According to Stillinger-Weber (force field), ZnS (P63mc) (-0.75% uniaxial strain along [0001]) has an average volume per atom of 19.7 Å³ per atom. Measurements on unstrained ZnS (16-layer polytype, P63mc) find a volume of 19.78 Å³/atom (diffraction).
At the GGA-PBEsol level, MgAlCH (P4/mmm) (-1.5% uniaxial strain along [110]) shows a lowest Γ-point phonon frequency excluding acoustic modes (imaginary reported as negative) of 184.0 cm⁻¹.
According to r²SCAN, Mg2CdPb (F-43m) (with the lattice vectors of Li2CdPb) (remark: doubtful) has a ⟨v_F⟩ of 9.176 10⁵ m/s.
According to MACE-MPA-0 (machine-learned potential), ordered Ga0.5Al0.5P (Cm) ((010) in-plane biaxial strain of +2%) has an average volume per atom of 21.5 Å³ per atom.